DFT results

We ran GGA-PBEsol on Al₃As₂Sb [P3m1, No. 156] (remark: doubtful) and found that its ⟨ε_∞⟩ is 10.53 and its directionally averaged long-wavelength refractive index is 3.245.
When ordered KSn₀.₅Ge₀.₅Br₃ [Pm, No. 6] (fixed K₂SnGeCl₆ cell) is calculated with HSE06@PBE, the computed E_g (direct) is 3.248 eV.
When NiSi2 [Fm-3m] (+3.6% shear strain between [001] and [110]) is calculated with GFN1-xTB (tight binding), the strain energy is 1.380 meV atom⁻¹ and the shearing stress is 0.649 GPa.
When the zinc oxide ZnO (under biaxial strain of -0.75% in the (0001) plane) is calculated with PW91, the volume is 12 Å3/atom. Experimentally, unstrained ZnO (P63mc) has a volume of 11.80 Å³/atom (diffraction).
We ran GGA-PBE on ScIn2GaN4 [P3m1] (+2.4% biaxial strain in the (0001) plane) and found that its harmonic mean of the directional hole effective masses is 0.386 m₀, its strain energy is 12.08 meV atom⁻¹ and its ⟨σ_∥⟩ (tension positive) is 5.438 GPa.
When Cs3SbAsBr9 [P3m1] is calculated with PET-OMat-S (machine-learned potential), the volume is 39 Å3/atom.
When the strontium titanium manganese oxide Sr₂TiMnO₆ [P4/mmm, No. 123] (uniaxial strain ∥ [110]: +1.2%) is calculated with GGA-PBEsol (remark: not the ground state), the average transverse strain is -0.277 %.
We ran r²SCAN on ordered GaP₀.₅As₀.₅ [P3m1, No. 156] and found that its computed E_g (direct) is 1.428 eV. Experiment gives GaP0.5As0.5 (alloy, F-43m) a smallest direct gap of 2.04 eV (polycrystal, 1e+17 carriers per cm³, 300 K, electroreflectance).
We ran GGA-PBEsol on smithsonite (ZnCO₃) [R3̄c, No. 167] (under biaxial strain of -3% in the (101̄0) plane) and found that its CBM effective mass is 0.70 m₀.
When FeCo2O4 [Fd-3m] is calculated with PET-OMat-S (machine-learned potential), the volume is 10 Å3/atom.
When the lithium cobalt chloride Li₂CoCl₄ [Cmmm, No. 65] is calculated with GGA-PBE, the maximum atom-resolved spin moment is 2.517 Bohr magnetons. In the lab, Li2CoCl4 (Cmmm) shows an ordered moment of 2.1 μB (for Co, 1.5 K, zero-field neutron powder diffraction).
When ordered Zn₃Ga₀.₅Al₁.₅O₆ [Cm, No. 8] (under biaxial strain of +2% in the (001) plane) is calculated with r²SCAN, the lattice constant a is 28.30 angstrom, the b-axis lattice constant is 3.192 angstrom, the c is 5.303 angstrom, the ρ is 5.111 g/cm3, the mean distance to the closest neighbouring atom is 1.928 angstrom and the smallest first-neighbour distance of aluminum is 1.758 angstrom.
When the Nb-W compound NbW₃ [Fm3̄m, No. 225] is calculated with GGA-PBEsol, the bulk elastic modulus is 290 GPa.
We ran r2SCAN+rVV10 on GeSb₂S₄ [R3m, No. 160] (uniaxial strain ∥ [0001]: +1%) (remark: doubtful: the gap is so narrow that the bands may be inverted) and found that its CBM effective mass is 0.26 m₀.
We ran GGA-PBE on ordered Al₀.₂₅Ga₀.₇₅N [Pm3̄m, No. 221] and found that its shear modulus (VRH average) is 152.5 GPa, its Hill Young's modulus E_H is 371.7 GPa, its stiffness matrix element C11 is 334.6 GPa, its stiffness matrix element C12 is 162.6 GPa and its stiffness matrix element C44 is 223.9 GPa.
We ran PET-OMat-S (machine-learned potential) on the lithium zirconium tungsten oxide Li₂ZrWO₆ [R3, No. 146] (remark: without LO-TO splitting) and found that its highest optical phonon frequency at Γ is 853 cm-1.